orthorhombic LiInOTe in Pmm2, (001) plane strained biaxially by -2.25%, remaining dimensions unchanged by GGA-PBE (remark: without LO-TO splitting) -> highest phonon wavenumber at q = 0 (without LO–TO splitting) 419 cm-1
Ba2LaTaO6 in Pmm2 by SevenNet-0 (machine-learned potential) -> formation energy per atom -3.0 eV per atom
rhombohedral PbGa₅P₄ in R3m by GFN1-xTB (tight binding) (remark: without LO-TO splitting) -> highest phonon wavenumber at q = 0 (without LO–TO splitting) 323 cm-1
trigonal ScAlN₂ in P3m1 by HSE06 hybrid DFT -> computed minimum direct energy gap 4.447 eV
tetragonal ZrTiS₄ in P-4m2 by HSE03 -> computed minimum direct energy gap 0.960 eV
orthorhombic SrHfRu₂Ge₂ in Pmn2₁, -1% strain applied along the [010] axis by GGA-PBEsol -> computed bandgap 0.0 eV
hexagonal Sc₂Al in P6₃/mmc by PW91 (remark: doubtful: it includes the strain energy of another functional's geometry) -> formation energy per atom -0.4 eV per atom
monoclinic SiGe₂N₄ in P2₁/m, biaxial ε∥ = +3%, (010) plane by PET-OMat-S (machine-learned potential) -> ΔE vs. the undeformed cell 27.77 meV/atom, average in-plane stress (tensile positive) 11.86 GPa
EuAl2Si2 in P-3m1, +0.5% uniaxial strain along [0001] by r2SCAN meta-GGA -> maximum spin magnetic moment on a single atom 6.465 Bohr magnetons
monoclinic Cd₅HgTe₆ in C2/m, under 3 GPa by LAK (remark: doubtful) -> DOS near EF (about ±0.4 eV) 0.186 states/eV per atom
trigonal cadmium germanium nitride (CdGeN₂) in P3m1, under 3 GPa by GGA-PBEsol -> DOS near EF (about ±0.2 eV) 0.116 states/eV per atom
trigonal Sn₄S₃Se₄Te in P3m1 by optB88-vdW -> V/N 26 Å3/atom
palladium (Pd) by r2SCAN+rVV10 -> V/N 15 Å3/atom [expt.: volume = 14.75 Å³/atom (diffraction)]
Ti3Se5Te in P3m1 by PBE+D3(BJ) -> formation energy per atom -1.1 eV per atom
GaIn2N3 in P3m1 by GGA-PBEsol (remark: doubtful: it includes the strain energy of another functional's geometry) -> formation energy per atom -0.1 eV per atom
marcasite-type FeSe2 in Pnnm, -1% biaxial strain in the (010) plane by LDA+U -> V/N 16 Å3/atom [expt.: unstrained FeSe2 (Pnnm): volume = 16.52 Å³/atom (198 K, diffraction)]